| compound | symmetry | method | remark | result | expt. |
|---|---|---|---|---|---|
| Na2O2 | P-62m | r²SCAN | - | V/N 12.1 A^3/atom | volume = 12.48 Å³/atom (diffraction) |
| In4Te3 | Pnnm | HSEsol | - | V/N 31.3 A^3/atom | volume = 31.62 Å³/atom (diffraction) |
| orthorhombic SiS2 | - | BLYP | it relaxed far from the starting structure | V/N 90.7 A^3/atom | volume = 24.65 Å³/atom (diffraction) |
| NaCl-type ThS | - | GGA-PBE | - | formation energy from the elements -1.84 eV per atom | formation enthalpy = -2.05 eV/atom (single crystal, 298 K) |